DFT results

| compound | symmetry | expt. | theory | remark | result |
|---|---|---|---|---|---|
| monoclinic LaAuS2 | C2/m | - | HSE06 | - | calculated least direct gap 2.32 eV; calculated band gap with spin-orbit coupling 2.23 eV; calculated least direct gap with spin-orbit coupling 2.27 eV |
| orthorhombic LuScS2Cl2 | Pmm2 | - | HSE06 | - | calculated least direct gap 3.31 eV; calculated band gap with spin-orbit coupling 3.18 eV |
| orthorhombic ScRhO3 | Cmcm | - | HSE06 | - | calculated least direct gap 3.40 eV; calculated band gap with spin-orbit coupling 3.28 eV |
| monoclinic Na4AgTeO6 | C2/c | - | HSE06 | - | calculated least direct gap 2.75 eV; calculated band gap with spin-orbit coupling 1.96 eV |
| monoclinic C3H8ClNO2 | P21/c | - | r2SCAN+rVV10 | - | calculated least direct gap 5.03 eV |
| K2Au(IO3)5 | Cmc21 | - | HSE06 | - | calculated least direct gap 3.44 eV; calculated band gap with spin-orbit coupling 3.39 eV; calculated least direct gap with spin-orbit coupling 3.47 eV |
| tetragonal CsCuF4 | I4/mcm | - | r²SCAN | - | calculated least direct gap 2.10 eV |
| monoclinic MgNb3O8 | Cm | - | HSE06 | - | calculated least direct gap 0.81 eV |
| rhombohedral Ra2AcSbO6 | R-3 | - | HSE06 | - | calculated least direct gap 5.15 eV; calculated band gap with spin-orbit coupling 4.81 eV; calculated least direct gap with spin-orbit coupling 5.16 eV |
| rhombohedral CmAlH6 | R-3m | - | HSE06 | - | calculated least direct gap 3.31 eV; calculated band gap with spin-orbit coupling 2.88 eV |
| monoclinic RbNaZnS2 | C2/c | - | HSE06 | - | calculated least direct gap 3.52 eV; calculated band gap with spin-orbit coupling 3.52 eV |
| monoclinic RbCdPuS3 | P21/m | - | HSE06 | - | calculated least direct gap 2.07 eV |
| triclinic Rb7GdFe6O2(PO4)8 | P-1 | - | HSE06 | - | calculated least direct gap 3.71 eV |
| spinel magnesium scandium sulfide | - | band gap = 3.0 eV (powder, 300 K, optical) | GW (G0W0 from r2SCAN) | - | calculated least direct gap 3.38 eV; quasiparticle weight at valence top 0.76; quasiparticle weight at conduction bottom 0.76 |
| monoclinic Na2TbYSe4 | P2/m | - | HSE06 | 4f levels left out | calculated least direct gap 2.63 eV |
| tetragonal hafnium germanate (HfGeO4) | I41/a | - | HSE06 | - | calculated least direct gap 6.36 eV; calculated band gap with spin-orbit coupling 6.20 eV; calculated least direct gap with spin-orbit coupling 6.35 eV |
| Ba3Sr2Si2N6 | C2/c | - | HSE06 | - | calculated least direct gap 2.37 eV; calculated band gap with spin-orbit coupling 2.28 eV |
| orthorhombic CsNaSi2O5 | Pna21 | - | HSE06 | - | calculated least direct gap 6.34 eV; calculated band gap with spin-orbit coupling 6.34 eV |
| tetragonal magnesium indium telluride (MgIn2Te4) | I-4 | - | HSE06 | - | calculated least direct gap 2.03 eV; calculated band gap with spin-orbit coupling 1.72 eV; calculated least direct gap with spin-orbit coupling 1.72 eV |
| monoclinic InSb2Se4Br | C2/m | band gap = 1.35 eV (UV-vis diffuse reflectance) | HSE06 | - | calculated least direct gap 1.69 eV; calculated band gap with spin-orbit coupling 1.53 eV; calculated least direct gap with spin-orbit coupling 1.61 eV |
| monoclinic C4H14N2O6P2Zn2 | P21/c | - | HSE06 | - | calculated least direct gap 7.07 eV; calculated band gap with spin-orbit coupling 7.07 eV |
| monoclinic LiSnO(AsO4) | C2/c | - | r²SCAN | - | calculated least direct gap 3.10 eV; calculated band gap with spin-orbit coupling 2.96 eV |
| orthorhombic RbBa2SbO5 | Immm | - | HSE06 | - | calculated least direct gap 4.27 eV; calculated band gap with spin-orbit coupling 4.22 eV; calculated least direct gap with spin-orbit coupling 4.27 eV |
| Na2Fe(CO3)(SO4) | P21/m | - | HSE06 | - | calculated least direct gap 4.24 eV |